Computed values

We ran EAM (force field) on hexagonal CoPd [P-6m2, No. 187] (uniaxial strain ε = -1.5% along [0001]) and found that its lowest Γ-point phonon frequency excluding acoustic modes (imaginary reported as negative) is 124.0 cm^-1.
When La [Im-3m] is calculated with PBE, the atomic volume is 38 Å^3/atom. In experiments on La (Fm-3m), the volume is 37.30 Å³/atom (diffraction).
When hexagonal Li8CoO6 [P6_3cm, No. 185] is calculated with PBE, the formation energy from the elements is -1.7 eV atom⁻¹.
We ran LDA on orthorhombic Li5PS4Cl2 [Amm2, No. 38] (uniaxial strain ε = -1.5% along [010]) and found that its hole eff. mass (directional harmonic avg.) is 1.205 m_e, its ΔE vs. the undeformed cell is 0.648 meV atom⁻¹ and its uniaxial stress σ (positive in tension) is -0.653 GPa.
We ran MACE-MPA-0 (machine-learned potential) on tetragonal Mn3SnN [P-4m2, No. 115] and found that its atomic volume is 12 Å^3/atom.
When K2Co2Zn4O7 [Pnnm] is calculated with r2SCAN, the maximum local spin moment is 2.560 μB.
We ran r2SCAN on a two-dimensional crystal of ordered InSe0.5S0.5 (uniaxial strain εyy = +4%, y in-plane and ⊥ shortest lattice vector) (remark: without LO-TO splitting) and found that its ω_max(Γ) is 284 cm^-1.
When Pd2Si [I4/mmm] is calculated with PBE, the bulk modulus K is 159 GPa.
We ran LDA on monoclinic AgScSSe [Cc, No. 9] (remark: doubtful) and found that its hole eff. mass (directional harmonic avg.) is 1.083 m_e.
We ran r2SCAN on orthorhombic CsInI4 [Cmmm, No. 65] and found that its calculated VBM–CBM gap is 1.5 eV.
We ran TPSS on Al8As7Sb [Pm] (-2.4% uniaxial strain along [010]) and found that its calculated minimum vertical band gap is 1.292 eV.
When rhombohedral ZnCl2 [R-3m, No. 166] is calculated with PBE+D3(BJ), the structural energy difference relative to the Pna21 form is 27.34 meV atom⁻¹.
We ran SevenNet-l3i5+D3(BJ) (machine-learned potential) on TiSi3O8 [P3m1] and found that its formation energy from the elements is -2.8 eV atom⁻¹.
When tetragonal Ca2ZrTiO6 [I4/m, No. 87] is calculated with rigid-ion Morse (force field), the lowest Γ-point phonon frequency excluding acoustic modes (imaginary reported as negative) is -138.6 cm^-1.
We ran r2SCAN+rVV10 on rutile-type SiO2 and found that its calculated minimum vertical band gap is 6.409 eV. Experimentally, SiO2 (P42/mnm) has an optical gap of 8.75 eV (single crystal, 290 K, optical absorption threshold).
When tetragonal Sr2RuNbO6 [P4/mmm, No. 123] is calculated with SevenNet-l3i5 (machine-learned potential), the arithmetic mean of the Voigt and Reuss shear moduli is 67.11 GPa, the Young's modulus (Voigt–Reuss–Hill average) is 177.3 GPa, the C11 is 300.6 GPa, the C12 is 106.2 GPa, the C13 is 100.8 GPa and the C33 is 272.6 GPa.
When tetragonal Sr2CrGe2O8 [P4bm, No. 100] is calculated with PBE+U, the a is 8.659 Å and the c is 5.300 Å.
We ran rev-vdW-DF2 on BP [P63/mmc] and found that its atomic volume is 16 Å^3/atom. In the lab, BP (F-43m) shows a volume of 11.68 Å³/atom (diffraction).
We ran PBE on Au2AgBi [P-6m2] (remark: doubtful: it includes the strain energy of another functional's geometry) and found that its formation energy from the elements is 0.1 eV atom⁻¹.
We ran PBEsol on tetragonal Ca2HgH6 [I4/mmm, No. 139] and found that its atomic volume is 11 Å^3/atom.
We ran r2SCAN on N-phase NaNbO3 and found that its C44 is 40.99 GPa, its Poisson's ratio νH in the Hill approximation is 0.307, its aggregate compressional wave velocity VP is 6.450 km s⁻¹, its aggregate shear-wave velocity VS is 3.405 km s⁻¹ and its Debye temperature from elastic constants is 495.4 K.
When wurtzite GaP is calculated with PBE, the hole eff. mass (directional harmonic avg.) is 0.244 m_e. In experiments on GaP (sphalerite, F-43m), the hole mass is 0.67 m_e.
We ran PBE+D3(BJ) on monoclinic W2Mo2S5Se3 [Pm, No. 6] (uniaxial strain ε = +1.2% along [100]) and found that its electron effective mass m* is 0.63 m_e.
When cubic MnPtAgPb [F-43m, No. 216] is calculated with PW91, the N(E) within ~0.2 eV of EF is 0.426 states/eV per atom, the mean Fermi velocity ⟨vF⟩ is 5.969 10⁵ m/s, the spin polarisation near the Fermi level is -23.75 % and the maximum local spin moment is 3.983 μB.